## δ-CuTi, +3.6% strain applied along the [100] axis
vdW-DF-cx results
volume per atom: 13.8 A^3/atom
experiment: unstrained CuTi (P4/mmm): volume = 14.08 Å³/atom (diffraction)

## monoclinic Ge3Si3N8 (Cc, monoclinic)
PET-OMAD-S (machine-learned potential) results
volume per atom: 11.5 A^3/atom

## orthorhombic HfTiSr2O6 (Amm2, orthorhombic), (001) plane strained biaxially by -1%
PBE results
volume per atom: 13.3 A^3/atom

## hexagonal SnWS4 (P-6m2, hexagonal)
optB88-vdW results
volume per atom: 20.6 A^3/atom

## trigonal SnSiC2 (P3m1, trigonal)
PBEsol results
volume per atom: 13.1 A^3/atom

## PtPb (P63/mmc), +1% biaxial strain in the (10-10) plane
PBEsol results
volume per atom: 22.0 A^3/atom
experiment: unstrained PtPb (P63/mmc): volume = 21.49 Å³/atom (diffraction)

## β-BiI
PET-MAD-S 1.6+D3(BJ) (machine-learned potential) results
volume per atom: 40.6 A^3/atom
experiment: volume = 39.78 Å³/atom (diffraction)

## cubic InKAg2F6 (Fm-3m, cubic)
r2SCAN results
volume per atom: 17.6 A^3/atom